DFT results

hybrid DFT (HSE06) gives NiK$_{2}$Sr$_{2}$O$_{2}$S$_{2}$ [I4/mmm, #139] (with the lattice vectors of Sr$_{2}$K$_{2}$NiO$_{2}$Se$_{2}$) a highest spin moment of any atom of 1.760 μ_B. SOGGA predicts that ZnAgYLa [F$\bar{4}$3m, #216] has an electronic DOS in a window of about ±0.2 eV centered on the Fermi energy of 1.072 states/eV per atom, a Fermi-surface average of v$_{F}$ of 2.995 10⁵ m/s, a G$_{VRH}$ of 24.13 GPa, a Young's modulus E in the Hill approximation of 64.16 GPa, an elastic stiffness constant C$_{11}$ of 81.75 GPa and an elastic stiffness constant C$_{12}$ of 53.15 GPa. PET-OMat-S (machine-learned potential) predicts that Sr$_{2}$K$_{2}$AsP [P$\bar{4}$m2, #115] has a bulk modulus B of 25 GPa. DFT-PBEsol predicts that InSbO$_{3}$ [R3m, #160] has a static dielectric constant ε$_{0}$ of 9.9. PET-MAD-S 1.6 (machine-learned potential) predicts that ZrTiCo2Cu2In2 [P-4m2] (remark: without LO-TO splitting) has a highest Γ-point phonon frequency of 230 cm-1. DFT-PBEsol gives PdSn [Cmcm] a formation energy from the elements of -0.51 eV atom⁻¹. rVV10 predicts that FeMnSe$_{2}$ [P$\bar{4}$m2, #115] (with the lattice vectors of MnFeS$_{2}$) (remark: doubtful) has an average nearest-neighbor distance ⟨d$_{NN}$⟩ of 2.388 Å and a ⟨d⟩ from the Se site to its 4 NNs of 2.388 Å. DFT-PBEsol predicts that ZnNiLa [P4/nmm, #129] has a theoretical VBM–CBM gap of 0.00 eV. LAK gives Al$_{2}$Ga$_{2}$N$_{3}$Sb [Cmm2, #35] a theoretical VBM–CBM gap of 0.00 eV. When unstrained CoPt (P4/mmm) is measured, the net moment is 1.2 μB/atom. r2SCAN+SOC predicts that L10 CoPt [P4/mmm] (+2.4% uniaxial strain along [110]) has a total magnetic moment per atom of 1.21 μ_B/atom. RPA@r2SCAN gives In$_{2}$AuNi [P$\bar{3}$m1, #164] a formation energy from the elements of -0.18 eV atom⁻¹. PET-OMat-S (machine-learned potential) predicts that ordered Mg$_{0.6}$Zn$_{0.4}$Te [I$\bar{4}$m2, #119] has a cell volume per atom of 32.5 Å³ per atom. optB86b-vdW predicts that CdHgZn2Te4 [Cm] (-1% uniaxial strain along [100]) has a theoretical VBM–CBM gap of 0.31 eV. DFT (r2SCAN) predicts that Pt$_{2}$Mn$_{3}$ [P4/mmm, #123] (uniaxial [100] strain of -2%) (remark: not the ground state) has a total magnetic moment per atom of 2.57 μ_B/atom. When TlF (P4/nmm) at ambient pressure is measured, the volume is 21.91 Å³/atom (diffraction). DFT (LDA) predicts that TlF [P4/nmm, #129] (at 2 GPa) has a cell volume per atom of 17.9 Å³ per atom. DFT (r2SCAN) predicts that V3NbC2N2 [Pmm2] has a formation energy from the elements of -0.72 eV atom⁻¹. HSEsol gives LaScPt2Zn [I-4m2] a cell volume per atom of 20.3 Å³ per atom. hybrid DFT (HSE06) gives Ir$_{3}$Ti$_{2}$Li [P4/mmm, #123] a bulk modulus B of 217 GPa. hybrid DFT (HSE06) predicts that ordered MgS$_{0.5}$Te$_{0.5}$ [R3m, #160] (strained +1.5% in shear between [1$\bar{1}$00] and [0001]) has a theoretical VBM–CBM gap of 2.32 eV. PET-MAD-S 1.6 (machine-learned potential) predicts that Ca2HfZrSbP3 [Pm] (+0.5% biaxial strain in the (001) plane) has an E$_{strained}$ − E$_{unstrained}$ of 0.491 meV/atom and an average in-plane stress (σ$_{xx}$ + σ$_{yy}$)/2 (tensile > 0) of 0.689 GPa. SevenNet-0 (machine-learned potential) gives Hg$_{2}$Ca$_{3}$P$_{4}$ [C2/m, #12] (with the lattice vectors of Ca$_{3}$Zn$_{2}$P$_{4}$) a lowest Γ-point phonon frequency excluding acoustic modes (imaginary reported as negative) of 48.92 cm-1. r2SCAN+D4 gives K2CdSiTe4 [I-42m] an ε$_{∞}$ (isotropic average) of 6.024 and a long-wavelength index of refraction (isotropic average) of 2.454. DFT (r2SCAN) gives PtV$_{6}$Si [Pm$\bar{3}$, #200] (remark: without LO-TO splitting) a highest Γ-point phonon frequency of 329 cm-1. Measurements on BeO (P63mc) find a refractive index of 1.718 (powder, fired at 1700 C). Measurements on BeO (wurtzite, P63mc) find an exciton binding energy of 175 meV. G0W0+BSE predicts that beta-BeO has a lowest direct exciton binding energy of 0.888 eV, an optical gap (lowest bright exciton) of 9.492 eV, a strong optical absorption onset E$_{onset}$ at 10 μm⁻¹ of 9.271 eV, a reflectance R at λ = 589 nm of 6.205 %, a n(589 nm) of 1.663 and a n(193 nm) of 1.790. PET-MAD-S 1.6 (machine-learned potential) predicts that In$_{3}$Sc$_{2}$Ca [P4/mmm, #123] (remark: without LO-TO splitting) has a highest Γ-point phonon frequency of 208 cm-1. PET-MAD-S 1.6 (machine-learned potential) gives Ga$_{4}$Re$_{3}$MnSi$_{4}$ [I4mm, #107] (under uniaxial strain of +3% in the [110] direction, other dimensions fixed) a lowest Γ-point phonon frequency excluding acoustic modes (imaginary reported as negative) of 95.03 cm-1. DFT-PBEsol gives PtPd3Mn4 [I4/mmm] (-2.4% uniaxial strain along [100]) an electronic DOS in a window of about ±0.4 eV centered on the Fermi energy of 0.587 states/eV per atom, a maximum phonon frequency at Γ (simulation cell) of 249.9 cm-1, a highest spin moment of any atom of 3.617 μ_B, an E$_{strained}$ − E$_{unstrained}$ of 3.840 meV/atom and a longitudinal stress in uniaxial tension (+) or compression (−) of -3.567 GPa. HISS predicts that K2NaCuF6 [Fm-3m] has a highest spin moment of any atom of 1.363 μ_B. r2SCAN+SOC predicts that ZrTiZnGa [I-4m2] has a theoretical VBM–CBM gap of 0.00 eV. Stillinger-Weber (force field) gives Zn$_{4}$CdSe$_{4}$Te [R3m, #160] ((11$\bar{2}$0) in-plane biaxial strain of +0.8%) a lowest Γ-point phonon frequency excluding acoustic modes (imaginary reported as negative) of 37.33 cm-1. DFT (r2SCAN) gives Pd$_{2}$BaSi [R$\bar{3}$m, #166] (with the lattice vectors of BaPd$_{2}$Ga) (remark: doubtful) a c-axis unscreened plasma energy of 1.512 eV. DFT-PBEsol gives AlAg$_{8}$ [I4/mmm, #139] a lowest Γ-point phonon frequency excluding acoustic modes (imaginary reported as negative) of 83.16 cm-1.